First-principles data

| crystal | space group | case | functional | remark | result | experiment |
|---|---|---|---|---|---|---|
| Ca₃Ga₃Si₂TaO₁₄ | #150 | - | LDA | doubtful: it includes the strain energy of another functional's geometry | E_f -3.02 eV per atom | - |
| MgCaSe₂ | #160 | - | optB88-vdW | doubtful: it includes the strain energy of another functional's geometry | E_f -1.57 eV per atom | - |
| La₂Pt₄ZnAg₃ | #21 | (100) in-plane biaxial strain of -1% | r²SCAN | - | cell parameter a 5.718 Å; cell parameter along the b axis 12.71 Å; c-axis length 5.584 Å; ρ_calc 11.84 g/cc; average distance from each atom to its closest neighbor 2.746 Å; shortest center-to-vertex distance in the Zn coordination polyhedron 2.625 Å | - |
| CdMgSSe | #156 | - | HSE06 | - | theoretical band gap 2.25 eV | - |
| DyNi2O6 | P-31m | - | HISS | - | maximum site-projected spin moment 5.481 μ_B | - |
| Sr₃Ca₃SnS₈ | #166 | uniaxial ε_[112̄0] = +3%, ε⊥ = 0 | r²SCAN | - | average distance from each atom to its closest neighbor 2.774 Å; shortest center-to-vertex distance in the S coordination polyhedron 2.614 Å; maximum first-shell S–neighbour separation r_max 3.025 Å | - |
| AlInP₂ | #31 | - | GW (G₀W₀@PBEsol) | - | theoretical lowest direct bandgap 2.203 eV | Al0.5In0.5P (alloy, F-43m): smallest direct gap 2.69 eV (film, 5 K) |
| AgInTe2O8 | C2/m | +3% biaxial strain in the (001) plane | r²SCAN | doubtful: it relaxed to a cell whose proportions differ from the given one's by over 8% | atomic volume 16.4 Å^3/atom | - |
| SnSiGe₂ | #115 | - | HSE06 | - | atomic volume 24.8 Å^3/atom | - |
| Sc₃GeTe₂ | #164 | - | PET-OMAD-S (machine-learned potential) | - | C44 62.69 GPa; Poisson's ratio from the Hill-averaged bulk and shear moduli 0.231; longitudinal acoustic velocity (polycrystalline average) 4.840 km/s; aggregate shear-wave velocity VS 2.864 km/s; elastic Debye temperature θD 331.3 K | - |
| AgIn2AsS2 | I-4m2 | - | LDA | - | K0 68 GPa | - |
| monoclinic Y2O3 | C2/m | +2.25% shear strain between [100] and [010] | PBEsol | - | ΔE vs. the undeformed cell 2.062 meV per atom; shear stress component 2.178 GPa | - |
| CdGeBi₂ | #122 | - | LDA | - | mean density of states in a window of roughly ±0.2 eV centred on EF 0.132 states/eV per atom | - |
| TiMoN₂ | #59 | - | WC | doubtful: it includes the strain energy of another functional's geometry | E_f -1.45 eV per atom | - |
| LiSr₄B₃N₆ | #229 | - | r²SCAN | - | cell parameter a 7.445 Å; ρ_calc 3.814 g/cc; average distance from each atom to its closest neighbor 1.799 Å | a = 7.456 Å (X-ray diffraction), density 3.797 g/cm³ (cubic, X-ray density) |
| W₂C | #162 | - | r²SCAN | - | ρab (phonon-limited, 300 K) 48.00 μΩ-cm; c-axis ρe-ph at 300 K 45.93 μΩ-cm; λep 1.155; conduction-electron mean free path at 300 K 2.268 nm | W2C (phase not stated): resistivity 80 μΩ cm; W2C (α): resistivity 80 μΩ cm (298 K) |
| Pb₅SSe₂Te₂ | #160 | - | PBEsol | - | frequency of the lowest Γ-point optical mode (negative values denote imaginary frequencies) 31.90 cm-1 | - |
| Ti2S2SeTe | P3m1 | - | rVV10 | without LO-TO splitting | maximum zone-center phonon frequency (no LO-TO splitting) 342 cm-1 | - |
| Rb2LaYTe4 | P2/m | - | PBEsol | - | E_f -1.42 eV per atom | - |
| Hf₃S₅Se | #146 | - | r2SCAN+D3(BJ)-ATM+SOC | - | E_f -1.83 eV per atom | - |
| orthorhombic Cu₂GeSe₃ | - | (010) in-plane biaxial strain of +0.5% | PET-OMat-S (machine-learned potential) | without LO-TO splitting | maximum zone-center phonon frequency (no LO-TO splitting) 251 cm-1 | - |
| BaSrSi | #216 | - | HSE06 | - | theoretical band gap 0.60 eV | - |
| scheelite-type PbMoO₄ | - | - | HSE06 | - | theoretical lowest direct bandgap 3.886 eV | - |
| TiSi2-type TiGe₂ | - | - | r2SCAN+SOC | - | E_f -0.40 eV per atom | - |
| InWN₃ | #11 | - | PET-MAD-S 1.6 (machine-learned potential) | - | polycrystalline shear modulus in the Voigt-Reuss-Hill approximation 34.89 GPa; E_Hill 92.91 GPa; Poisson's ratio from the Hill-averaged bulk and shear moduli 0.331; longitudinal acoustic velocity (polycrystalline average) 4.309 km/s; aggregate shear-wave velocity VS 2.164 km/s; elastic Debye temperature θD 291.8 K | - |
| CaSiN₂ | #122 | - | PBEsol | - | reciprocal of the direction-averaged inverse hole effective mass 1.272 mₑ; polycrystalline shear modulus in the Voigt-Reuss-Hill approximation 78.10 GPa; E_Hill 198.2 GPa; C11 346.8 GPa; C12 72.28 GPa | - |
| Cs₂MgPbTe₄ | #121 | - | PBEsol | - | E_f -0.67 eV per atom | - |
| Ta₂Nb₂AsN₃ | #25 | (001) in-plane biaxial strain of +0.8% | MACE-MPA-0 (machine-learned potential) | doubtful: it relaxed to a cell whose proportions differ from the given one's by over 8% | atomic volume 12.8 Å^3/atom | - |
| Zr₃SiSe | #63 | - | HSE12 | - | atomic volume 20.4 Å^3/atom | - |
| V2RuNiSn2 | I-42d | - | r2SCAN+rVV10 | doubtful: the gap is so narrow that the bands may be inverted | electron effective mass 1.20 mₑ | - |
| Nb₈AgPd₃ | #12 | - | PBEsol | - | K0 194 GPa | - |
| In2GaN3 | Pm | - | HSE06 | - | E_f -0.08 eV per atom | - |